Computed values

compound & space group & measured & functional & remark & result \\
\hline
NaO$_{3}$Ta & R3c & - & r²SCAN & - & Hill-averaged shear modulus G$_{H}$ 80.64 GPa; polycrystalline Young's modulus (Hill) 203.8 GPa; C$_{11}$ 273.1 GPa; C$_{12}$ 75.86 GPa; C$_{13}$ 88.90 GPa; C$_{33}$ 240.9 GPa \\
Cd$_{3}$PbS$_{2}$Se$_{2}$ & Pm & - & PET-OMat-S (machine-learned potential) & - & Hill-averaged shear modulus G$_{H}$ 6.88 GPa; polycrystalline Young's modulus (Hill) 19.57 GPa; Voigt-Reuss-Hill Poisson ratio ν$_{VRH}$ 0.423; polycrystalline longitudinal elastic wave velocity v$_{l}$ 3.139 km/s; polycrystalline shear wave velocity 1.146 km/s; Θ$_{D}$ (elastic) 124.2 K \\
HfN$_{3}$Zr$_{2}$ & C2/c & - & SevenNet-l3i5 (machine-learned potential) & - & Hill-averaged shear modulus G$_{H}$ 122.3 GPa; polycrystalline Young's modulus (Hill) 315.6 GPa; ω$_{max}$(Γ) of the simulation cell 490.2 cm⁻¹; ΔE relative to the Immm configuration -0.133 meV/atom; Voigt-Reuss-Hill Poisson ratio ν$_{VRH}$ 0.290; polycrystalline longitudinal elastic wave velocity v$_{l}$ 6.687 km/s \\
Mn2Re2O7 & Fd-3m & - & PET-OMat-S (machine-learned potential) & - & Hill-averaged shear modulus G$_{H}$ 75.22 GPa; polycrystalline Young's modulus (Hill) 195.9 GPa; C$_{11}$ 257.5 GPa; C$_{12}$ 119.0 GPa; C$_{44}$ 79.44 GPa; Voigt-Reuss-Hill Poisson ratio ν$_{VRH}$ 0.302 \\
Ge$_{3}$NiPd$_{5}$ & Amm2 & - & MACE-MPA-0 (machine-learned potential) & - & Hill-averaged shear modulus G$_{H}$ 39.38 GPa; polycrystalline Young's modulus (Hill) 108.6 GPa; Voigt-Reuss-Hill Poisson ratio ν$_{VRH}$ 0.378; polycrystalline longitudinal elastic wave velocity v$_{l}$ 4.492 km/s; polycrystalline shear wave velocity 1.987 km/s; Θ$_{D}$ (elastic) 271.0 K \\
CdSe & P3221 & CdSe (P63mc): shear modulus 15 GPa (polycrystal, 298 K), Young's modulus 42 GPa & PBE+D3(BJ) & - & Hill-averaged shear modulus G$_{H}$ 17.48 GPa; polycrystalline Young's modulus (Hill) 41.54 GPa; C$_{11}$ 40.24 GPa; C$_{12}$ 3.04 GPa; C$_{13}$ 14.31 GPa \\
AsMnPt & F$\bar{4}$3m & - & PET-OMat-S (machine-learned potential) & - & Hill-averaged shear modulus G$_{H}$ 27.66 GPa; polycrystalline Young's modulus (Hill) 76.74 GPa; C$_{11}$ 139.5 GPa; C$_{12}$ 100.2 GPa; C$_{44}$ 34.77 GPa; Voigt-Reuss-Hill Poisson ratio ν$_{VRH}$ 0.387 \\
NbP & I41md & C11 350 GPa (tetragonal non-centrosymmetric, single crystal, 77 K, ultrasound pulse-echo), C33 270 GPa (tetragonal non-centrosymmetric, single crystal, 77 K, ultrasound pulse-echo) & PBEsol & - & Hill-averaged shear modulus G$_{H}$ 111.3 GPa; polycrystalline Young's modulus (Hill) 282.4 GPa; C$_{11}$ 345.6 GPa; C$_{12}$ 168.9 GPa; C$_{13}$ 137.0 GPa; C$_{33}$ 274.6 GPa \\
Ca$_{2}$MnO$_{6}$Ti & Fm$\bar{3}$m & - & PBEsol & not the ground state & Hill-averaged shear modulus G$_{H}$ 111.6 GPa; polycrystalline Young's modulus (Hill) 281.4 GPa; C$_{11}$ 369.2 GPa; C$_{12}$ 108.9 GPa; C$_{44}$ 100.7 GPa; maximum local spin moment 2.565 μ_B \\
AlBNP & P$\bar{6}$m2 & - & PET-MAD-S 1.6+D3(BJ) (machine-learned potential) & - & Hill-averaged shear modulus G$_{H}$ 48.17 GPa; polycrystalline Young's modulus (Hill) 120.3 GPa; C$_{11}$ 446.1 GPa; C$_{12}$ 150.8 GPa; C$_{13}$ 2.30 GPa; C$_{33}$ 24.54 GPa \\
wurtzite AlSb & P6$_{3}$mc & AlSb (F-43m): shear modulus 31.9 GPa; AlSb (zincblende, F-43m): Young's modulus 79.4 GPa (isotropic polycrystal average) & RPBE+D3 & - & Hill-averaged shear modulus G$_{H}$ 29.09 GPa; polycrystalline Young's modulus (Hill) 73.71 GPa; C$_{11}$ 95.13 GPa; C$_{12}$ 36.08 GPa; C$_{13}$ 24.82 GPa \\
IrPd$_{3}$Si$_{4}$ & Pm & - & SevenNet-l3i5 (machine-learned potential) & - & Hill-averaged shear modulus G$_{H}$ 37.65 GPa; polycrystalline Young's modulus (Hill) 104.6 GPa \\
ordered SnSe$_{0.2}$Te$_{0.8}$ & I4/mmm & - & PET-OMAD-S (machine-learned potential) & - & Hill-averaged shear modulus G$_{H}$ 21.65 GPa; polycrystalline Young's modulus (Hill) 56.19 GPa; C$_{11}$ 74.51 GPa; C$_{12}$ 55.20 GPa; C$_{13}$ 7.58 GPa; C$_{33}$ 127.1 GPa \\
AlAs$_{3}$GaIn & P3m1 & - & PET-MAD-S 1.6 (machine-learned potential) & - & Hill-averaged shear modulus G$_{H}$ 34.23 GPa; polycrystalline Young's modulus (Hill) 86.77 GPa; C$_{11}$ 110.4 GPa; C$_{12}$ 43.53 GPa; C$_{13}$ 28.93 GPa; C$_{33}$ 136.8 GPa \\
Ca$_{2}$Mg$_{3}$Si & R$\bar{3}$m & - & PET-OMAD-S (machine-learned potential) & - & Hill-averaged shear modulus G$_{H}$ 19.70 GPa; polycrystalline Young's modulus (Hill) 49.89 GPa; C$_{11}$ 60.35 GPa; C$_{12}$ 22.66 GPa; C$_{13}$ 22.39 GPa; C$_{33}$ 64.75 GPa \\
wurtzite BP & - & BP (F-43m): shear modulus 136 GPa, Young's modulus 362 GPa (polycrystal, nanoindentation) & r2SCAN+D3(BJ) & - & Hill-averaged shear modulus G$_{H}$ 176.9 GPa; polycrystalline Young's modulus (Hill) 396.1 GPa; C$_{11}$ 435.3 GPa; C$_{12}$ 59.16 GPa; C$_{13}$ 21.01 GPa \\